{"formula": "Mg₃MnN₃", "sg": "P-3", "xc": "r2SCAN meta-GGA", "theoretical largest spacing between adjacent energy levels near the Fermi level [eV]": 0.921, "theoretical HOMO-LUMO gap [eV]": 0.921}
{"formula": "wurtzite-stannite Cu₂CdSiS₄", "case": "Bi_S center (site 1 of 3), 1 of 16 replaced", "xc": "HSE06 hybrid DFT", "remark": "doubtful", "theoretical largest spacing between adjacent energy levels near the Fermi level [eV]": 0.776, "experiment": "undoped Cu2CdSiS4 (wurtz-stannite, Pmn21): band gap 2.45 eV (300 K, indirect)"}
{"formula": "Zr₂TiGeO₈", "sg": "C2/m", "xc": "TASK", "theoretical largest spacing between adjacent energy levels near the Fermi level [eV]": 2.623, "theoretical HOMO-LUMO gap [eV]": 2.623}
{"formula": "Zn₄O₃S", "sg": "I-42m", "case": "As_S center, 1 of 4 replaced", "xc": "r2SCAN meta-GGA", "theoretical largest spacing between adjacent energy levels near the Fermi level [eV]": 0.519, "theoretical HOMO-LUMO gap [eV]": 0.000}
{"formula": "Li₂ThTl₂S₄", "sg": "C2/m", "xc": "r2SCAN+rVV10", "theoretical largest spacing between adjacent energy levels near the Fermi level [eV]": 2.282, "theoretical HOMO-LUMO gap [eV]": 2.282}
{"formula": "ZnC₄H₂O₄", "sg": "C2/c", "xc": "r2SCAN meta-GGA", "theoretical largest spacing between adjacent energy levels near the Fermi level [eV]": 3.595, "theoretical HOMO-LUMO gap [eV]": 3.595}
{"formula": "PbN₃Br", "sg": "Pnma", "case": "C_N center (site 3 of 3), 1 of 24 replaced", "xc": "HSE06 hybrid DFT", "theoretical largest spacing between adjacent energy levels near the Fermi level [eV]": 1.583, "theoretical HOMO-LUMO gap [eV]": 1.452, "total spin magnetic moment of the cell [μ_B]": 1, "maximum atom-resolved spin moment [μ_B]": 0.278}
{"formula": "LiTiNO", "sg": "Pmmn", "case": "V_O× center, 32-atom supercell", "xc": "HSE06 hybrid DFT", "remark": "doubtful: the moment doesn't fit the electron count, so bands are partly filled on this k-mesh", "theoretical largest spacing between adjacent energy levels near the Fermi level [eV]": 1.322, "theoretical HOMO-LUMO gap [eV]": 0.000, "total spin magnetic moment of the cell [μ_B]": 1, "maximum atom-resolved spin moment [μ_B]": 0.124}
{"formula": "PbGe2Br6", "case": "sheet", "xc": "r2SCAN meta-GGA", "theoretical largest spacing between adjacent energy levels near the Fermi level [eV]": 2.699, "theoretical HOMO-LUMO gap [eV]": 2.699}
{"formula": "tetradymite (Bi₂Te₂S)", "sg": "R-3m", "xc": "optB88-vdW", "theoretical largest spacing between adjacent energy levels near the Fermi level [eV]": 0.417, "theoretical HOMO-LUMO gap [eV]": 0.417, "experiment": "band gap 0.22 eV (polycrystal, from the Seebeck coefficient against temperature)"}
{"formula": "Pb5SSe3Te", "sg": "Cm", "case": "neutral Se vacancy (site 1 of 3), 30-atom cell", "xc": "HSE06 hybrid DFT", "theoretical largest spacing between adjacent energy levels near the Fermi level [eV]": 0.585, "theoretical HOMO-LUMO gap [eV]": 0.585}
{"formula": "wurtzite InP", "sg": "P6₃mc", "case": "Sb_P center, 1 of 18 replaced", "xc": "AM05", "theoretical largest spacing between adjacent energy levels near the Fermi level [eV]": 0.485, "theoretical HOMO-LUMO gap [eV]": 0.485, "experiment": "InP (P63mc): band gap 1.42 eV (nanostructure, 300 K, photoluminescence)"}